D022 VPt3 (I4/mmm, no. 139), +3% biaxial strain in the (100) plane
functional: MACE-MPA-0 (machine-learned potential)
minimum optical phonon frequency ω_min at the Γ point (imaginary modes negative): 82.20 cm^-1

Be2Mg2STe3 (P-4m2, no. 115)
functional: HSE
minimum optical phonon frequency ω_min at the Γ point (imaginary modes negative): 37.48 cm^-1

Sc4Te3SeS3 (C2, no. 5)
functional: GGA-PBEsol
minimum optical phonon frequency ω_min at the Γ point (imaginary modes negative): -32.65 cm^-1

L12 Mn3Ge, -2% biaxial strain in the (001) plane
functional: r²SCAN
minimum optical phonon frequency ω_min at the Γ point (imaginary modes negative): 180.1 cm^-1

RhIn2 (Cmc2_1, no. 36)
functional: HSE
minimum optical phonon frequency ω_min at the Γ point (imaginary modes negative): 32.30 cm^-1

TiSn2SSe5 (P3m1, no. 156)
functional: rVV10
remark: doubtful: differences from other cells or methods may come from unequal k-meshes, smearings or other settings
minimum optical phonon frequency ω_min at the Γ point (imaginary modes negative): 20.01 cm^-1

Li2CaSe2 (P-3m1, no. 164)
functional: GGA-PBEsol
minimum optical phonon frequency ω_min at the Γ point (imaginary modes negative): 104.0 cm^-1
average high-frequency dielectric constant: 5.093
isotropically averaged refractive index n(λ → ∞): 2.257
ne − no: -0.012

In2Bi2Se5 (P-3m1, no. 164), -4.5% biaxial strain in the (0001) plane, other dimensions held
functional: SevenNet-0+D3(BJ) (machine-learned potential)
minimum optical phonon frequency ω_min at the Γ point (imaginary modes negative): 30.93 cm^-1

CsCdP (P6_3/mmc, no. 194)
functional: r²SCAN
minimum optical phonon frequency ω_min at the Γ point (imaginary modes negative): 42.04 cm^-1
average κL at 300 K: 1.954 W/m·K
300 K lattice thermal conductivity (LTC) transverse to the c axis: 2.450 W/m·K
κL along the c axis at 300 K: 0.961 W/m·K
mean phonon thermal conductivity κph at 300 K, excluding phonon-isotope scattering: 1.973 W/m·K

alpha-PbO2-type GeO2, +3% shear strain between [010] and [100]
functional: GGA-PBEsol
minimum optical phonon frequency ω_min at the Γ point (imaginary modes negative): 187.3 cm^-1
average high-frequency dielectric constant: 4.594
isotropically averaged refractive index n(λ → ∞): 2.143
experiment: unstrained GeO2 (P42/mnm): electronic permittivity = 4.4 (along c); unstrained GeO2 (amorphous): refractive index = 1.607 (at 589 nm)

ScYIr4 (F-43m, no. 216)
functional: PET-MAD-S 1.6 (machine-learned potential)
minimum optical phonon frequency ω_min at the Γ point (imaginary modes negative): 28.69 cm^-1

MgCu2SiSeTe3 (Cm, no. 8), +2.25% biaxial strain in the (001) plane, other dimensions held
functional: r²SCAN
minimum optical phonon frequency ω_min at the Γ point (imaginary modes negative): 56.12 cm^-1